Computed values

At the r²SCAN+rVV10 level, Ba3Ta2CrO9 (P-3m1, #164) (ε_[0001] = -2%, uniaxial) shows a V/N of 13.0 A^3/atom. According to GFN1-xTB (tight binding), Ge2C3 (Imm2) has a V/N of 11.5 A^3/atom. At the PBEsol level, MgZn2O3 (P3m1, #156) (ε_[11-20] = -1.2%, uniaxial) shows a V/N of 11.8 A^3/atom. According to PET-OMAD-S (machine-learned potential), Sc5In4Sn (P4/mmm, #123) has a V/N of 21.6 A^3/atom. According to r²SCAN+rVV10, Ca2MnBr6 (R-3, #148) has a V/N of 30.3 A^3/atom. At the EAM (force field) level, TiAg5 (P4/mmm, #123) shows a V/N of 17.3 A^3/atom. In experiments on CoB (Pnma), the volume is 7.86 Å³/atom (diffraction). According to PBEsol, CoB (P-6m2, #187) has a V/N of 8.1 A^3/atom. At the PET-MAD-S 1.6 (machine-learned potential) level, Rb2AsSnH (P21/m, #11) shows a V/N of 31.6 A^3/atom. Experimentally, CO2 (Pa-3) at ambient pressure has a volume of 14.82 Å³/atom (150 K, diffraction). At the rVV10 level, CO2-III (Cmce, #64) (at p = 2 GPa) shows a V/N of 12.3 A^3/atom. According to PBEsol, TaAlGe (Cmcm) has a V/N of 16.0 A^3/atom. At the PBEsol level, HfZrVSe6 (P3m1, #156) shows a V/N of 22.2 A^3/atom. According to LDA, MoWC2 (P-6m2, #187) has a V/N of 10.1 A^3/atom.